First-principles data

We ran GGA-PBEsol on Zr6MnSn2 [P-62m] (at 8 GPa) and found that its volume is 20 Å³/atom.
We ran EAM (force field) on the Ag-Al compound Ag$_5$Al$_7$ [Amm2] (remark: doubtful: it relaxed to a cell whose proportions differ from the given one's by over 8%) and found that its volume is 17 Å³/atom.
When C14H8Se2 (P21/c) at ambient pressure is measured, the volume is 12.07 Å³/atom (298 K, diffraction). We ran rVV10 on C$_{14}$H$_8$Se$_2$ [P2$_1$/c] (at 6 GPa) and found that its volume is 9 Å³/atom.
When the strontium nickel bromide SrNiBr$_6$ [R-3] is calculated with HSE, the volume is 30 Å³/atom.
We ran optPBE-vdW on Ti2W7 [P-3m1] and found that its volume is 16 Å³/atom.
We ran GGA-PBEsol on the chromium platinum palladium phosphide CrPt$_4$PdP [P4/mmm] and found that its volume is 15 Å³/atom.
We ran r²SCAN on CsHg2TlTe4 [I222] and found that its volume is 42 Å³/atom.
When the hafnium indium carbide Hf$_2$In$_2$C [R-3m] is calculated with r²SCAN, the volume is 19 Å³/atom.